{"compound": "tetragonal MgO", "space_group": "#136", "system": "lattice parameters set to ZnO values", "lab value": "MgO (periclase, Fm-3m): shear modulus 131 GPa (298 K, VRH aggregate from single-crystal moduli); unstrained MgO (Fm-3m): Young's modulus 310 GPa (ceramic, 298 K)", "method": "GGA-PBEsol", "shear modulus (Hill average) [GPa]": 31.06, "Young's modulus (Hill average) [GPa]": 85.66, "elastic constant C11 [GPa]": 123.2, "elastic constant C12 [GPa]": 108.6, "elastic constant C13 [GPa]": 104.4}
{"compound": "costibite CoSbS", "space_group": "Pmn21", "system": "at 7.5 GPa", "lab value": "CoSbS (Pmn21): a = 3.608, b = 4.873, c = 5.852 Å (diffraction, on the paper's own axes); CoSbS (costibite, Pmn21) at ambient pressure: density 6.89 g/cm³ (calculated from cell, X-ray)", "method": "GGA-PBEsol", "lattice constant a [Å]": 3.517, "lattice constant b [Å]": 4.705, "lattice constant c [Å]": 5.671, "density [g/cm³]": 7.528, "mean distance to the nearest neighbour [Å]": 2.277, "shortest distance from S to its first shell of neighbours [Å]": 2.207}
{"compound": "trigonal Sn2PtSe6", "space_group": "#164", "system": "uniaxial [11-20] strain of +1.2%", "method": "PET-MAD-S 1.6+D3(BJ) (machine-learned potential)", "volume [Å³/atom]": 24.4}
{"compound": "L12 Pt3Pb", "method": "GGA-PBE", "density of states within about 0.2 eV of the Fermi level [states/eV per atom]": 0.279, "mean Fermi velocity [10⁵ m/s]": 3.053, "shear modulus (Hill average) [GPa]": 46.66, "Young's modulus (Hill average) [GPa]": 128.4, "elastic constant C11 [GPa]": 219.5, "elastic constant C12 [GPa]": 150.2}
{"compound": "monoclinic Zn6S5Te", "space_group": "#8", "system": "uniaxial [100] strain of +2%", "method": "GGA-PBE", "hole mass (harmonic mean over directions) [m_e]": 0.312, "energy relative to the unstrained cell [meV/atom]": 2.121, "uniaxial stress, positive in tension [GPa]": 1.645}
{"compound": "NaAuF4", "space_group": "I4/mcm", "method": "HSE06@PBE", "computed smallest direct gap [eV]": 4.112}
{"compound": "rhombohedral LiInTe2", "space_group": "#160", "system": "(0001) plane strained biaxially by -1%", "method": "PET-OMat-S+D3(BJ) (machine-learned potential)", "volume [Å³/atom]": 31.3}
{"compound": "trigonal TiTaNb2N4", "space_group": "#156", "method": "rev-vdW-DF2", "density of states within about 0.2 eV of the Fermi level [states/eV per atom]": 0.350}